Calculated properties

| crystal | symmetry | theory | remark | result | measured |
|---|---|---|---|---|---|
| MgZnSc3SbS8 | Pmm2 | HSE06 | - | calculated direct band gap 1.96 eV; crystal density 3.27 g/cm³; formation energy ΔEcp relative to the most competing phases 37 meV/atom | - |
| Ra4ZrTi2SnO12 | P63mc | HSE06 | - | calculated direct band gap 4.27 eV; crystal density 8.08 g/cm³; formation energy ΔEcp relative to the most competing phases -7 meV/atom | - |
| pyrochlore bismuth pyrotitanate | - | HSE06 | - | calculated direct band gap 3.92 eV; calculated band gap including spin-orbit coupling 3.39 eV; crystal density 7.63 g/cm³; formation energy ΔEcp relative to the most competing phases 60 meV/atom | band gap = 3.0 eV |
| Sr3PbO4 | Pm-3m | HSE06 | - | calculated direct band gap 2.18 eV; calculated band gap including spin-orbit coupling 0.87 eV | - |
| calcium selenide | P63/mmc | HSE06 | - | calculated direct band gap 3.52 eV | CaSe (Fm-3m): smallest direct gap = 4.9 eV |
| Tm3Ag3Sb4 | I-43d | HSE06 | 4f levels left out | calculated direct band gap 1.18 eV; calculated band gap including spin-orbit coupling 0.89 eV | - |
| RaNiO3 | P63/mmc | HSE06 | - | calculated direct band gap 3.27 eV | - |
| Ti3TaFe2NiIrAs4 | P2221 | HSE06 | - | calculated direct band gap 1.60 eV | - |
| In2Al3BiSb4 | R3m | HSE06+D3 | - | calculated direct band gap 1.07 eV; crystal density 5.46 g/cm³; formation energy ΔEcp relative to the most competing phases 43 meV/atom | - |
| SrScHf4Pt4Cu2Sn5Sb | P3m1 | HSE06 | - | calculated direct band gap 0.54 eV | - |
| LaTiTaO6 | P312 | HSE06 | - | calculated direct band gap 5.32 eV; calculated band gap including spin-orbit coupling 5.15 eV | - |
| HfSnO3 | R-3 | HSE06 | - | calculated direct band gap 4.11 eV | - |
| Cu2MgSiSeS3 | Cm | HSE06 | - | calculated direct band gap 2.68 eV; calculated band gap including spin-orbit coupling 2.67 eV; crystal density 3.74 g/cm³; formation energy ΔEcp relative to the most competing phases 7 meV/atom | - |
| zinc tin nitride | Pmc21 | HSE06 | - | calculated direct band gap 1.31 eV | - |
| Zn2SbAs | P212121 | HSE06 | - | calculated direct band gap 0.90 eV | - |
| tetragonal zircon bismuth vanadate | I41/amd | r2SCANh | - | calculated direct band gap 3.60 eV; crystal density 6.31 g/cm³; formation energy ΔEcp relative to the most competing phases -61 meV/atom | density = 6.25 g/cm³ (dreyerite, X-ray) |
| GeAs2 | Pnma | HSE06 | - | calculated direct band gap 0.76 eV | GeAs2 (Pbam): band gap = 1.06 eV |
| AuInSiTe4 | P222 | HSE06 | - | calculated direct band gap 0.81 eV | - |
| Ca2ZrTiSi2O10 | P-1 | PBE0 | - | calculated direct band gap 5.89 eV; calculated band gap including spin-orbit coupling 5.85 eV; crystal density 3.73 g/cm³; formation energy ΔEcp relative to the most competing phases 10 meV/atom | - |
| cubic spinel zinc indium sulfide | - | HSE06 | - | calculated direct band gap 2.49 eV; crystal density 4.66 g/cm³; formation energy ΔEcp relative to the most competing phases 11 meV/atom | density = 4.74 g/cm³ (spinel, prepared at 40 kbar and 670 K, quenched); ZnIn2S4 (P63mc): band gap = 2.46 eV (powder, diffuse reflectance) |
| sulvanite-type copper tantalum telluride | - | HSE06 | - | calculated direct band gap 2.28 eV; calculated band gap including spin-orbit coupling 1.66 eV | - |
| osmium diselenide | Pa-3 | HSE06 | - | calculated direct band gap 0.64 eV | - |
| Na2SbAsSeS3 | P1 | HSE06 | - | calculated direct band gap 1.65 eV | - |
| scheelite lithium lutetium fluoride | - | HSE06 | - | calculated direct band gap 10.13 eV | band gap = 11.0 eV (scheelite) |
| HfP2O7 | P-1 | PBE0 | - | calculated direct band gap 8.12 eV; calculated band gap including spin-orbit coupling 8.02 eV; crystal density 4.05 g/cm³; formation energy ΔEcp relative to the most competing phases 9 meV/atom | HfP2O7 (Pa-3): density = 4.278 g/cm³ (X-ray) |
| Tl2ZrTa2WO11 | P-1 | HSE06 | - | calculated direct band gap 2.85 eV | - |
| NaLi2Al3(N3)3N3 | Pmn21 | HSE06 | - | calculated direct band gap 4.18 eV | - |
| magnesium cyanamide | R-3m | HSE06 | - | calculated direct band gap 5.94 eV | - |
| PdSi4O9N2 | P-1 | HSE06 | - | calculated direct band gap 3.72 eV | - |
| Sn7Ir3O20 | Cmmm | HSE06 | - | calculated direct band gap 1.65 eV | - |
| RuC | F-43m | HSE06 | - | calculated direct band gap 1.78 eV; calculated band gap including spin-orbit coupling 1.28 eV; crystal density 8.23 g/cm³; formation energy ΔEcp relative to the most competing phases 373 meV/atom | - |
| ThSb2O7 | Imma | HSE06 | - | calculated direct band gap 3.72 eV; crystal density 7.19 g/cm³; formation energy ΔEcp relative to the most competing phases -5 meV/atom | - |